Simulation summary

Formula, Symmetry, Case, Theory, Remark, Result, lab value
CsCuI2, "P4/nmm, #129", -, HSE06, -, formation energy per atom -1.04 eV/atom, -
Sc8Te7S5, "C2, #5", -, r2SCAN, -, average nearest-neighbor distance at the 4-coordinate Te site 2.899 angstrom, -
AlRh2NiC, "P4/mmm, #123", -, MACE-MPA-0 (machine-learned potential), -, single-crystal elastic constant C44 53.30 GPa; Poisson's ratio νH in the Hill approximation 0.341; longitudinal sound speed in the polycrystalline material 6.117 km s⁻¹; polycrystalline shear wave velocity 3.002 km s⁻¹; θD from the mean sound velocity 437.0 K, -
Fe5In, P-3m1, -, PET-OMat-S (machine-learned potential), -, G_VRH 49.50 GPa; E_VRH 131.2 GPa; single-crystal elastic constant C11 225.8 GPa; single-crystal elastic constant C12 94.62 GPa; single-crystal elastic constant C13 64.64 GPa; single-crystal elastic constant C33 230.0 GPa, -
TiFeCoGa, "F-43m, #216", -, PBEsol, -, cell volume per atom 11.8 Å³ per atom, -
Zr2TiTe2, Cmcm, -, PET-OMAD-S (machine-learned potential), doubtful: it includes the strain energy of another functional's geometry, Zr3Te2–Ti3Te2 mixing energy (I4/mmm endmembers as reference) 36.09 meV per atom, -
Y2Rh3Zn, "R-3m, #166", -, r2SCAN, -, cell volume per atom 17.6 Å³ per atom, -
Hf2MnRh, "P4/mmm, #123", -, r2SCAN, -, lowest zone-centre optic mode frequency (negative when imaginary) 85.84 1/cm, -
CaMgAu2Sn, "I-4m2, #119", in the SrMgAu2Sn lattice, WC, -, "near-Fermi-level density of states (DOS, window half-width ≈ 0.2 eV) 0.529 states/eV per atom", -
ScAgO2, "P63/mmc, #194", (0001) in-plane biaxial strain of +1%, r2SCAN, -, computed E_gap 2.62 eV, "unstrained ScAgO2 (R-3m): optical gap 3.8 eV (powder, diffuse reflectance)"
SrSi (strontium monosilicide), "Pnma, #62", -, PBEsol, -, "near-Fermi-level density of states (DOS, window half-width ≈ 0.2 eV) 0.326 states/eV per atom", -
Ba2SrIn2AsP3, Cm, -, PBEsol, -, G_VRH 23.56 GPa; E_VRH 59.91 GPa; highest phonon frequency at q = 0 for the cell used in the calculation 290.4 1/cm; Ba2SrIn2As4–Ba2SrIn2P4 mixing energy (C2/m endmembers as reference) 4.580 meV per atom; Poisson's ratio νH in the Hill approximation 0.271; longitudinal sound speed in the polycrystalline material 3.845 km s⁻¹, -